Simulation summary

Compound  Space group  Case  expt.  Functional  Remark  Result
Ba2Sn2Se3Te3  P-6m2  at 2 GPa  -  LAK  -  calculated band gap 0.00 eV
ordered InSe0.5S0.5  P-6m2  -  -  PET-OMat-S+D3(BJ) (machine-learned potential)  -  lowest optical phonon at the zone centre (negative if imaginary) 18.60 cm⁻¹
AlGaYN3  Cm  Cm ordering, 29% unlike pairs  -  PET-MAD-S 1.6 (machine-learned potential)  -  volume 12.8 Å³/atom
cubic perovskite NbKO3  -  [111] axis strained uniaxially by -0.8%  -  rev-vdW-DF2  -  mean electron effective mass 0.38 m_e
ordered InP0.5Sb0.5  R3m  -  -  PET-MAD-S 1.6 (machine-learned potential)  -  lowest optical phonon at the zone centre (negative if imaginary) 43.39 cm⁻¹
H3AlO3  P212121  -2% equibiaxial strain in (001)  unstrained H3AlO3 (P21/c): volume = 7.64 Å³/atom (diffraction)  MACE-MPA-0 (machine-learned potential)  -  volume 6.7 Å³/atom
SnWS2Se2  -  sheet  -  GGA-PBEsol  -  calculated band gap 0.00 eV
NaLiAsPN4  I-4  +1.5% uniaxial strain along [001]  -  GW (G0W0@PBE)  -  calculated smallest direct gap 6.195 eV
VAsO5  P-1  +3% equibiaxial strain in (001)  -  MACE-MPA-0+D3(BJ) (machine-learned potential)  -  energy relative to the unstrained cell 10.06 meV/atom; mean in-plane stress, positive in tension 3.414 GPa
ZnSiO3  Ibam  +1.5% [100] uniaxial strain, lateral dimensions fixed  -  r²SCAN  -  mean electron effective mass 0.47 m_e
CsCl  Pm-3m  -3% equibiaxial strain in (110)  unstrained CsCl (Pm-3m): band gap = 8.3 eV  MS2  -  calculated band gap 5.75 eV
double perovskite NbYBa2O6  -  (001)-plane biaxial strain: +1.5%, cell clamped out of plane  -  GGA-PBE  -  energy relative to the unstrained cell 6.547 meV/atom; mean in-plane stress, positive in tension 4.589 GPa
Cd3BiAs  Cmme  -  -  PET-MAD-S 1.6 (machine-learned potential)  doubtful: it relaxed to a cell whose proportions differ from the given one's by over 8%  formation energy 0.05 eV/atom
Al3CuIr  P3m1  -2.4% equibiaxial strain in (10-10)  -  GGA-PBE  -  volume 15.2 Å³/atom
Ga2Co15Eu2  R-3m  -  -  PBE+U  -  lattice constant a 8.475 Å; lattice constant c 12.26 Å
PtHfS4  P2/m  -1% equibiaxial strain in (100)  -  optB86b-vdW  -  energy relative to the unstrained cell 1.982 meV/atom; mean in-plane stress, positive in tension -1.500 GPa
In3Y2Cd3  P-6m2  -  -  GGA-PBE  -  density of states within about 0.2 eV of the Fermi level 0.552 states/eV per atom
hexagonal CrSi2  -  4.5 GPa  CrSi2 (C40, P6222) at ambient pressure: band gap = 0.35 eV (thermal gap, resistivity and Hall effect)  vdW-DF-cx  -  calculated band gap 0.35 eV
high quartz (SiO2)  -  -  SiO2 (amorphous): electron mass = 0.5 m_e (film, tunnelling effective mass, thermally grown thin oxide, Fowler-Nordheim tunnelling)  LDA  -  mean electron effective mass 0.53 m_e
ZnMnMgN3  Cc  alternating spin-up and spin-down (001) planes  -  optB88-vdW  -  largest spin moment on one atom 1.316 μB
GeSi2O6  C222  [100] axis strained uniaxially by -1.6%  -  rigid-ion Morse (force field)  -  energy relative to the unstrained cell 1.428 meV/atom; uniaxial stress, positive in tension -1.903 GPa
WTeMo2O12  Cm  -1.5% biaxial strain in the (001) plane, other dimensions held  -  optB88-vdW  -  energy relative to the unstrained cell 7.758 meV/atom; mean in-plane stress, positive in tension -6.044 GPa
VTiO4  P-421m  -  -  GGA-PBE  -  lattice constant a 4.612 Å; lattice constant c 5.837 Å; density 4.355 g/cm³; mean distance to the nearest neighbour 1.904 Å
VNbS2Se2  P3m1  -  -  PBE+D3(BJ)  -  net magnetic moment 0.15 μB/atom